DFT results

Bi5Sn2O12 in C2/m | r2SCAN (remark: the magnetic order is undecided) | maximum local magnetic moment: 0.15 μB | net magnetization: 0.04 T | magnitude of the spin polarisation of the Fermi-level density of states: 6 % | min(E<sub>non</sub>-FM) − E<sub>FM</sub>: 2 meV per magnetic atom
MnTi3Cl8 in P-3m1 | r²SCAN+U+rVV10 | maximum local magnetic moment: 4.50 μB | net magnetization: 0.08 T | min(E<sub>non</sub>-FM) − E<sub>FM</sub>: -14 meV per magnetic atom
CuMgF<sub>4</sub> in C2/m | r²SCAN+U | maximum local magnetic moment: 0.82 μB | net magnetization: 0.00 T | min(E<sub>non</sub>-FM) − E<sub>FM</sub>: -1.1 meV per magnetic atom
AlCrV<sub>2</sub>O<sub>8</sub> in C2/m | r²SCAN+U | maximum local magnetic moment: 2.40 μB | net magnetization: 0.00 T | min(E<sub>non</sub>-FM) − E<sub>FM</sub>: -1 meV per magnetic atom
LaPrGd<sub>2</sub>Cu<sub>2</sub>TiO<sub>10</sub> in P2<sub>1</sub> | r²SCAN+U (remark: 4f moments left out) | maximum local magnetic moment: 6.84 μB | net magnetization: 0.00 T | min(E<sub>non</sub>-FM) − E<sub>FM</sub>: -77.8 meV per magnetic atom
Ni14GaAs in P4/mmm | r2SCAN (remark: the magnetic order is undecided) | maximum local magnetic moment: 0.91 μB | net magnetization: 0.54 T | magnitude of the spin polarisation of the Fermi-level density of states: 75 % | min(E<sub>non</sub>-FM) − E<sub>FM</sub>: 3 meV per magnetic atom
ZnNi9O10 in P-1 | r²SCAN+U | maximum local magnetic moment: 1.67 μB | net magnetization: 0.13 T | min(E<sub>non</sub>-FM) − E<sub>FM</sub>: -96 meV per magnetic atom
LaMnO3 in Pnma | r2SCAN | maximum local magnetic moment: 3.39 μB | net magnetization: 0.78 T | magnitude of the spin polarisation of the Fermi-level density of states: 100 % | min(E<sub>non</sub>-FM) − E<sub>FM</sub>: 30 meV per magnetic atom [observed: ordered moment = 3.87 μB (orthorhombic perovskite, powder, for Mn, earlier experiment)]
Y<sub>2</sub>Mn<sub>2</sub>Co<sub>15</sub> in R-3m | r2SCAN | maximum local magnetic moment: 3.48 μB | net magnetization: 1.50 T | magnitude of the spin polarisation of the Fermi-level density of states: 45 % | min(E<sub>non</sub>-FM) − E<sub>FM</sub>: 112 meV per magnetic atom
Fe4O5 in Cmcm | r²SCANh (remark: the magnetic order is undecided) | maximum local magnetic moment: 3.76 μB | net magnetization: 0.60 T | min(E<sub>non</sub>-FM) − E<sub>FM</sub>: -64 meV per magnetic atom
Mg<sub>2</sub>TiCl<sub>6</sub> in Pnnm | r²SCAN+U+rVV10 | maximum local magnetic moment: 1.56 μB | net magnetization: 0.00 T | min(E<sub>non</sub>-FM) − E<sub>FM</sub>: -1 meV per magnetic atom
WReO4 in P21212 | r²SCAN+U | maximum local magnetic moment: 0.57 μB | net magnetization: 0.00 T | min(E<sub>non</sub>-FM) − E<sub>FM</sub>: -49 meV per magnetic atom
KOsF<sub>6</sub> (potassium hexafluoroosmate(V)) in R-3 | PBE0 (remark: the magnetic order is undecided) | maximum local magnetic moment: 1.46 μB | net magnetization: 0.00 T | min(E<sub>non</sub>-FM) − E<sub>FM</sub>: -1 meV per magnetic atom
WO<sub>2</sub> (tungsten(IV) oxide) in Fm-3m | HSE06 | maximum local magnetic moment: 1.11 μB | net magnetization: 0.78 T | min(E<sub>non</sub>-FM) − E<sub>FM</sub>: 4 meV per magnetic atom
CuMnCrO<sub>4</sub> in P4<sub>1</sub>22 | r²SCAN+U | maximum local magnetic moment: 3.13 μB | net magnetization: 0.97 T | min(E<sub>non</sub>-FM) − E<sub>FM</sub>: 23 meV per magnetic atom
Li<sub>2</sub>Ti<sub>3</sub>Sb<sub>3</sub> in P6<sub>3</sub>/mcm | r2SCAN | maximum local magnetic moment: 0.93 μB | net magnetization: 0.00 T | magnitude of the spin polarisation of the Fermi-level density of states: 0.00 % | min(E<sub>non</sub>-FM) − E<sub>FM</sub>: -17 meV per magnetic atom
Ni5O8 in Imm2 | r²SCAN+U | maximum local magnetic moment: 1.66 μB | net magnetization: 0.00 T
MnFe<sub>2</sub>O<sub>5</sub> in C2/c | r²SCAN+U | maximum local magnetic moment: 3.83 μB | net magnetization: 0.00 T | min(E<sub>non</sub>-FM) − E<sub>FM</sub>: -120 meV per magnetic atom
perovskite CaNbO<sub>3</sub> | r2SCAN (remark: the magnetic order is undecided) | maximum local magnetic moment: 0.16 μB | net magnetization: 0.00 T | magnitude of the spin polarisation of the Fermi-level density of states: 0.00 % | min(E<sub>non</sub>-FM) − E<sub>FM</sub>: -4 meV per magnetic atom
MgFeGe(PO<sub>4</sub>)<sub>3</sub> in R3c | r²SCAN+U | maximum local magnetic moment: 3.98 μB | net magnetization: 0.00 T | min(E<sub>non</sub>-FM) − E<sub>FM</sub>: -18 meV per magnetic atom
VO<sub>2</sub> (vanadium(IV) oxide) in Pbca | r²SCAN+U | maximum local magnetic moment: 0.81 μB | net magnetization: 0.38 T | min(E<sub>non</sub>-FM) − E<sub>FM</sub>: 15.6 meV per magnetic atom
FeGaF6 in R-3 | r²SCAN+U | maximum local magnetic moment: 4.12 μB | net magnetization: 0.00 T | min(E<sub>non</sub>-FM) − E<sub>FM</sub>: -4 meV per magnetic atom
LiVS<sub>2</sub> (lithium vanadium disulfide) in P6<sub>3</sub>/mmc | r²SCAN+rVV10 | maximum local magnetic moment: 1.13 μB | net magnetization: 0.00 T | min(E<sub>non</sub>-FM) − E<sub>FM</sub>: -56 meV per magnetic atom
Ho<sub>13</sub>Cr<sub>5</sub>Sb<sub>6</sub>O<sub>42</sub> in P-1 | r²SCAN+U (remark: 4f moments left out; the magnetic order is undecided) | maximum local magnetic moment: 2.46 μB | net magnetization: 0.22 T | min(E<sub>non</sub>-FM) − E<sub>FM</sub>: 0.0 meV per magnetic atom